Crystal & Symmetry & System & Functional & Remark & Result & measured \\
\hline
D03-ordered AlFe$_3$ & - & - & PET-OMat-S (machine-learned potential) & without LO-TO splitting & ω$_{max}$(Γ) 353 cm⁻¹ & - \\
Ge$_2$BiSbSe$_5$ & R3m, rhombohedral & under biaxial strain of +1% in the (0001) plane & rev-vdW-DF2 & - & a-axis lattice constant 4.054 angstrom; c-axis length 50.33 angstrom; density 6.056 g/cm³; average nearest-neighbor distance 2.778 angstrom; minimum first-shell distance around Sb 2.838 angstrom; maximum first-shell Sb–neighbour separation r$_{max}$ 2.972 angstrom & - \\
Ni$_2$RuGe & Fm$\bar{3}$m, cubic & at the lattice parameters of RuNi$_2$Sn & PW91 & - & calculated E$_{gap}$ 0.0 eV & - \\
CuPt-ordered Ga$_{0.5}$Al$_{0.5}$As & R3m, rhombohedral & under biaxial strain of -1% in the (0001) plane & r2SCAN & - & calculated E$_{gap}$ 1.3 eV & - \\
Mg2Ni & I4/mcm & at 20 GPa & WC & doubtful: it includes the strain energy of another functional's geometry & enthalpy relative to the P6222 phase 8.26 meV per atom & - \\
ordered Ba$_{0.5}$Sr$_{0.5}$HfO$_3$ & P4/mmm, tetragonal & - & HSE06@PBE & - & calculated E$_{gap}$ 5.5 eV & - \\
ordered W$_{0.5}$Mo$_{0.5}$O$_3$ & - & isolated sheet & HSE03 & - & calculated E$_{gap}$ 2.1 eV & - \\
ordered Mg$_{0.25}$Zn$_{0.75}$O & Amm2, orthorhombic & uniaxially strained by +2.25% along [001], zero transverse strain & CHGNet 0.3.0 (machine-learned potential) & - & elastic strain energy 2.612 meV per atom; uniaxial stress (tension positive) 2.924 GPa & - \\
ordered InGa$_{0.5}$Al$_{0.5}$O$_3$ & P$\bar{6}$m2, hexagonal & under biaxial strain of +3.6% in the (0001) plane & MACE-MPA-0 (machine-learned potential) & - & elastic strain energy 24.33 meV per atom; mean in-plane normal stress in the tension-positive convention 8.729 GPa & - \\
Hg & P6/mmm & - & MS2 & - & atomic volume 24 Å3/atom & Hg (P21/c): volume = 45.13 Å³/atom (diffraction) \\
rutile SnO$_2$ & - & initial structure: Imma & rigid-ion Morse (force field) & - & G$_H$ 116.7 GPa; polycrystalline Young's modulus (Hill) 296.1 GPa; elastic stiffness c11 302.2 GPa; elastic stiffness c12 188.1 GPa; elastic stiffness c13 131.4 GPa; elastic stiffness c33 421.6 GPa & shear modulus = 101 GPa (single crystal, Voigt-Reuss-Hill average of ultrasonic elastic constants), Young's modulus = 263 GPa (298 K), C11 = 261.7 GPa (single crystal), C12 = 177.2 GPa (single crystal), C13 = 155.5 GPa (single crystal), C33 = 449.6 GPa (cassiterite (rutile structure), 298 K) \\
SiO$_2$ & I$\bar{4}$2d, tetragonal & - & LDA & - & a-axis lattice constant 4.928 angstrom; c-axis length 7.284 angstrom; density 2.256 g/cm³ & a = 5.07, c = 7.17 Å (β-cristobalite); SiO2 (phase not stated): density = 2.65 g/cm³ (crystalline) \\
Y7AlN8 & Cm & - & r2SCAN & - & CBM effective mass 0.52 m₀ & - \\
BiSbSeTe$_2$ & C2/m, monoclinic & under biaxial strain of -3% in the (100) plane & PBE+D3(BJ) & - & a-axis lattice constant 20.41 angstrom; lattice parameter b 4.114 angstrom; c-axis length 7.135 angstrom; density 7.421 g/cm³; average nearest-neighbor distance 2.969 angstrom; minimum first-shell distance around Te 2.940 angstrom & - \\
ordered InGa$_{0.5}$Al$_{0.5}$S$_3$ & R3, rhombohedral & - & PBEsol & - & formation energy from the elements -0.7 eV atom⁻¹ & - \\
ordered WReSe$_{3.5}$Te$_{0.5}$ & Pm, monoclinic & - & PBE+D3(BJ) & - & formation energy from the elements -0.3 eV atom⁻¹ & - \\
MgPbF6 & P4/mmm & - & r2SCAN & - & atomic volume 18 Å3/atom & MgPbF6 (R-3): volume = 13.88 Å³/atom (diffraction) \\
PbSi$_7$C$_4$Ge$_4$ & P3m1, trigonal & - & SevenNet-l3i5 (machine-learned potential) & - & elastic stiffness c44 20.03 GPa & - \\
Mn$_6$TeSe$_5$ & R32, rhombohedral & - & r2SCAN & - & max. atomic spin moment m$_s$ 4.284 μ_B & - \\
NiSn & Pnma & -2.25% uniaxial strain along [001] & LDA & - & calculated E$_{gap}$ 0.0 eV & - \\
ordered TiSi$_{0.5}$Ge$_{0.5}$ & P$\bar{6}$m2, hexagonal & under biaxial strain of -1.6% in the (0001) plane & r2SCAN & without LO-TO splitting & ω$_{max}$(Γ) 409 cm⁻¹ & - \\
ordered Cd$_{0.5}$Zn$_{0.5}$MnTe$_2$ & Cm, monoclinic & under biaxial strain of +2% in the (001) plane & PBEsol & - & maximum first-shell Cd–neighbour separation r$_{max}$ 2.829 angstrom; strain along the (001) plane normal -2.423 % & - \\
cubic AlLaO$_3$ & Pm$\bar{3}$m, cubic & uniaxial [001] strain of +3% & HSE06@PBE & - & calculated E$_{gap}$ 4.6 eV & unstrained AlLaO3 (perovskite, R-3c): band gap = 5.6 eV \\
SnHfSr$_2$O$_6$ & I4/m, tetragonal & - & LDA+U & - & CBM effective mass 0.37 m₀ & - \\